Computed values

formula & space group & system & functional & remark & volume [Å³ per atom] & experiment \\
\hline
orthorhombic Fe$_{3}$Mn$_{2}$NiPt$_{2}$ & Pmm2, No. 25 & at 9 GPa & DFT (PBEsol) & not the ground state; doubtful: it relaxed to a cell whose proportions differ from the given one's by over 8% & 11 & - \\
monoclinic Al$_{4}$Mg$_{3}$Pt$_{2}$ & C2/m, No. 12 & - & DFT (PBEsol) & - & 17 & - \\
monoclinic S$_{3}$Sc$_{2}$Se$_{3}$Zr$_{2}$ & Pm, No. 6 & - & r²SCAN+SOC & - & 23 & - \\
tetragonal MgZrF$_{6}$ (magnesium hexafluorozirconate) & P4/mmm, No. 123 & +1.6% biaxial strain in the (001) plane & r²SCAN+SOC & - & 17 & - \\
wurtzite CdSe & P63mc & - & HSE06 hybrid DFT & - & 29 & volume 28.05 Å³/atom (diffraction) \\
orthorhombic BrO$_{2}$U & Cmcm, No. 63 & +2.4% uniaxial strain along [100] & HSE06+D3(BJ) & - & 20 & unstrained BrO2U (Cmcm): volume 20.63 Å³/atom (diffraction) \\
monoclinic GaTe & C2/m & - & PET-MAD-S 1.6+D3(BJ) (machine-learned potential) & - & 30 & volume 29.94 Å³/atom (diffraction) \\
rhombohedral CdHg$_{3}$MgTe$_{5}$ & R3m, No. 160 & - & DFT (PBEsol) & - & 34 & - \\
trigonal Mo$_{3}$S$_{3}$Se$_{5}$V & P3m1, No. 156 & - & rev-vdW-DF2 & - & 19 & - \\
Ba2CaS3 & P-3m1 & - & SevenNet-0 (machine-learned potential) & - & 30 & - \\
tetragonal Al$_{2}$Co$_{3}$Fe & P4/mmm, No. 123 & - & DFT (PBEsol) & - & 11 & - \\
Zr8NiPtGa2 & P422 & - & HSE06 hybrid DFT & - & 20 & - \\
tetragonal Co$_{2}$FeSn & P4/mmm, No. 123 & - & DFT (PBEsol) & - & 13 & - \\
6H-silicon carbide & - & - & HSE06 hybrid DFT & - & 10 & volume 10.36 Å³/atom (6-layer polytype, diffraction) \\
hexagonal CuSr & P6$_{3}$/mmc, No. 194 & - & r2SCAN meta-GGA & - & 31 & - \\
orthorhombic AsBa$_{2}$BiLi$_{2}$ & Amm2, No. 38 & - & r2SCAN meta-GGA & - & 30 & - \\